Simulation summary

1. Ag2 Br1 Cl5 V1 (space group I4mm): DFT-HSE06 highest spin magnetic moment among all atomic sites 1.149 μ_B
2. Pb3MoO6 (space group C2/m): DFT-HSE06 calculated lowest direct band-gap energy E_dir 1.990 eV, hole conductivity effective mass (directional harmonic mean) 0.577 m_e
3. As1 F6 Tl1 (space group R-3): DFT-r2SCAN calculated lowest direct band-gap energy E_dir 2.114 eV
4. alpha-silver gallium oxide (space group R-3m), +0.8% uniaxial strain along [0001]: DFT-PBEsol E(ε) − E(0) 0.821 meV per atom, tension-positive uniaxial stress 3.131 GPa
5. In1 Sc2 Te1 (space group P63/mmc), on the lattice of Sc2InSe: SG4 calculated band-gap energy 0.00 eV
6. MgHg4S3Te2 (space group R3m): DFT-r2SCAN volumetric mass density 6.661 g/cc, average nearest-neighbour interatomic distance 2.628 Å, cell parameter a 4.359 Å, lattice constant c 53.56 Å, mean bond length between the Hg site and its 4 nearest neighbours 2.660 Å
7. C6H7NO3 (space group P21/m), at 6 GPa: r2SCAN+D3(BJ) (remark: doubtful) hole conductivity effective mass (directional harmonic mean) 1.755 m_e
8. Ag2 S3 Se1 Sn1 Sr1 (space group P2): DFT-PBEsol total-energy difference E − E(ordered P1) 0.230 meV per atom
9. ordered PbS0.2Te0.4Se0.4 (space group Imm2): GFN1-xTB (tight binding) volume 27.2 Å^3/atom
10. In1 P1 S1 Zn1 (space group R3m): DFT-r2SCAN bulk modulus B 70 GPa
11. ordered CuIn0.5Al0.5SSe (space group P1): DFT-PBEsol formation energy from the elements -0.58 eV per atom
12. Ag1 Au2 In2 Ni1 (space group P3m1): DFT-HSE06 c33 126.1 GPa, c44 21.49 GPa, VRH Poisson's ratio 0.398, longitudinal sound velocity v_l (polycrystalline) 3.244 km s⁻¹, polycrystalline shear wave velocity 1.337 km s⁻¹, Debye characteristic temperature from elastic data 172.6 K
13. Cr1 Hf1 N1 (space group P4/nmm), -1% uniaxial strain along [001]: DFT-HSE06 volume 11.7 Å^3/atom
14. copper indium diselenide (space group Ima2), C2 order: DFT-HSE06 (remark: doubtful: it includes the strain energy of another functional's geometry) total-energy difference E − E(ordered P-4m2) 32.31 meV per atom
15. ordered YTa0.5Nb0.5Si (space group P-4m2): DFT-HSE06 calculated band-gap energy 0.00 eV
16. Ba3PbO4 (space group Cmmm): HSE06+BSE index of refraction at 589 nm (excitons included) 2.462
17. AlBiO3 (space group C2/m): DFT-PBEsol (remark: doubtful: two programs disagree under PBEsol) hole conductivity effective mass (directional harmonic mean) 1.841 m_e
18. Nb5 Se4 (space group I4/m), +1.5% uniaxial strain along [100], other dimensions held: GFN1-xTB (tight binding) calculated band-gap energy 0.00 eV [expt.: unstrained Nb5 Se4 (I4/m): band gap = 0 eV (a metal, no gap)]
19. Co1 Cu10 Ru1 (space group Pm): DFT-HSE06 calculated band-gap energy 0.00 eV
20. BaSrSbBr (space group R3m): PBEsol+D3(BJ) conduction-band effective mass 0.35 m_e
21. Cs2 Hf1 Na2 S4 (space group C222): r2SCANh calculated band-gap energy 4.11 eV
22. Y2SSe2 (space group C2/m): DFT-PBEsol hole conductivity effective mass (directional harmonic mean) 0.515 m_e
23. ZrSeTe (space group C2/m): r2SCAN+D3(BJ) volume 28.5 Å^3/atom
24. Al8 Ca1 Y3 (space group R3m): r2SCAN+rVV10 electronic DOS in a window of about ±0.4 eV centered on the Fermi energy 0.498 states/eV per atom
25. ordered Ba0.5Sr0.5RuO3 (space group Imm2), -0.75% uniaxial strain along [001]: DFT-PBEsol net spin moment 0.33 μ_B/atom
26. rhombohedral S (space group R-3), at 2 GPa: HSE06+BSE E_b (lowest direct exciton) 0.482 eV, index of refraction at 589 nm (excitons included) 2.682 [expt.: S (Fddd) at ambient pressure: refractive index = 2.038 (native sulphur)]
27. Cu1 Pd2 Sn1 (space group P4/mmm), at 6 GPa: optB88-vdW electronic DOS in a window of about ±0.2 eV centered on the Fermi energy 0.406 states/eV per atom, average electron speed at the Fermi level 6.799 10⁵ m/s
28. carbon dioxide (space group Pbcn), at 1.5 GPa: r2SCAN0 calculated band-gap energy 9.55 eV
29. tin dioxide (space group P-3m1): DFT-r2SCAN (remark: doubtful: it includes the strain energy of another functional's geometry) formation energy from the elements -1.67 eV per atom [expt.: SnO2 (tetragonal, P42/mnm): formation enthalpy = -580.7 kJ/mol (298 K)]
30. La1 O6 Sr2 Ta1 (space group R-3), on the lattice of Ca2LaTaO6: mBJ (remark: doubtful) hole conductivity effective mass (directional harmonic mean) 2.469 m_e
31. Pt2 S6 Zr1 (space group C2/m): rev-vdW-DF2 formation energy from the elements -0.84 eV per atom
32. V5Mo3 (space group P4/mmm), -1.2% uniaxial strain along [001]: DFT-PBEsol volume 13.7 Å^3/atom